Calculated properties

At the SevenNet-l3i5 (machine-learned potential) level, PbHf3Se8 (space group Cmmm) (+0.75% uniaxial strain along [010]) shows a volume of 28.3 A^3/atom. At the PET-OMat-S (machine-learned potential) level, CrWB2 (space group Amm2) (+1.2% biaxial strain in the (100) plane) shows a volume of 9.7 A^3/atom. According to PET-OMat-S (machine-learned potential), Ag3CuPd2Sn2 (space group Pm) has a volume of 17.5 A^3/atom. At the GGA-PBE level, TaW4 (space group C2/m) (+2.4% biaxial strain in the (001) plane) shows a volume of 16.8 A^3/atom. According to GGA-PBEsol, InGaP2 (space group P3m1) (+1.6% biaxial strain in the (0001) plane) has a volume of 23.2 A^3/atom. According to GGA-PBEsol, w-BN (space group P63mc) (+2% biaxial strain in the (10-10) plane) has a volume of 6.1 A^3/atom. When unstrained BN (F-43m) is measured, the volume is 5.91 Å³/atom (diffraction). At the PET-OMat-S (machine-learned potential) level, TaNb3N4 (space group Pmm2) (+4.5% biaxial strain in the (001) plane) shows a volume of 11.8 A^3/atom. At the GGA-PBE level, Sn2CGe (space group P-4m2) shows a volume of 22.9 A^3/atom.